LaPt (Cmcm) (b > c > a) was studied in RPBE, where its a equals 4.033 Å, its b-axis lattice constant equals 11.293 Å and its length of lattice vector c equals 4.616 Å. When it is measured, a = 3.974, b = 11.037, c = 4.558 Å (on the paper's own axes).

Hf₀.₅Zr₀.₅O₂ (polar orthorhombic Pca2₁) doped with Zn on 3.12% of the cation sublattice and charge-balanced by vacancies on 1.56% of O sites ((001) layer biaxially strained by 0%, one Zr₁₆Hf₁₅ZnO₆₃ quasirandom cell, no configurational averaging) was studied in r2SCAN+rVV10 (remark: not checked against measurements), where its lattice constant a equals 5.243 Å, its unit-cell parameter b equals 5.038 Å and its unit-cell dimension along the c axis equals 5.076 Å.

gallium-doped zinc blende Al₀.₆₇Sc₀.₃₃N, 50 at.% on the cation sublattice (stress-free, Ga₂₄Sc₁₆Al₈N₄₈ SQS supercell, one configuration) was studied in LDA, where its lattice constant a equals 4.553 Å.

Within r2SCAN, layered hexagonal Al₀.₆₇Sc₀.₃₃N doped with 8.33 cat% Gd, held flat (stress-free, Al₂₈Sc₁₆Gd₄N₄₈ SQS supercell, one configuration) (remark: not checked against measurements) is found to have a lattice constant a of 3.495 Å and a unit-cell dimension along the c axis of 4.405 Å.

Within PBEsol, wurtzite GaN with Dy on 25% of the cation sites (stress-free, one quasi-random Ga36Dy12N48 cell) (remark: not checked against measurements) is found to have a lattice constant a of 3.341 Å and a unit-cell dimension along the c axis of 5.281 Å.

Within r2SCAN, zinc blende AlN with Sr on 16.7% of the cation sites and Sn on 16.7% of the cation sites (stress-free, one quasi-random Al32Sr8Sn8N48 cell) (remark: not checked against measurements) is found to have a lattice constant a of 4.651 Å.

Within r2SCAN+rVV10, wurtzite-type GaN with calcium substituted on 16.7% and hafnium on 16.7% of the cation sites ((0001) layer biaxially strained by -2%, one Ga₃₂Ca₈Hf₈N₄₈ quasirandom cell, no configurational averaging) (remark: not checked against measurements) is found to have a lattice constant a of 3.281 Å and a unit-cell dimension along the c axis of 5.390 Å.

Within LDA, Ge-doped polar orthorhombic ZrO₂ (Pca2₁) with Ge on 6.25% of cation sites ((001) layer biaxially strained by -2%, one Zr₃₀Ge₂O₆₄ quasirandom cell, no configurational averaging) (remark: not checked against measurements) is found to have a lattice constant a of 5.123 Å, a unit-cell parameter b of 4.898 Å and a unit-cell dimension along the c axis of 5.090 Å.

Within PBEsol, nickeline (NiAs) (remark: the lattice has imaginary phonons at 295 K in one or more functionals) is found to have an a of 3.5995 Å and a length of lattice vector c of 4.9441 Å. When NiAs (P63/mmc) is measured, a = 3.619, c = 5.044 Å (B8_1).

rutile TiO2 with 3 Ga for Ti and 3 Ta for Ti in 8 formula units (one quasi-random cell, stress-free, space group Imm2, the ideal rutile cell's axes a ≤ b) was studied in r2SCAN+rVV10 (remark: not checked against measurements), where its a equals 4.626 Å, its b lattice parameter equals 4.626 Å, its length of lattice vector c equals 3.007 Å, its unit-cell volume per formula unit (V/Z) equals 32.17 Å^3 and its largest departure of a unit-cell angle from 90° equals 0.5 degrees.

fluorite-type PtAl₂ (Fm-3m) was studied in PBEsol, where its a equals 5.8964 Å. Experiment gives PtAl2 (Fm-3m) a = 5.92 Å (cF12).

Y₅Pd₂In₄ (Pbam) (c < a < b setting) was studied in r2SCAN, where its a equals 8.064 Å, its b-axis lattice constant equals 18.218 Å and its length of lattice vector c equals 3.652 Å.